Simulation summary

GdMg2 (space group Fd-3m) by PET-OMat-S (machine-learned potential) => volume per atom 27 A^3/atom; vs expt.: volume 26.27 Å³/atom (diffraction)
NaCuO (space group I4/mmm) by PBE+D3(BJ) => volume per atom 15 A^3/atom; vs expt.: volume 15.27 Å³/atom (diffraction)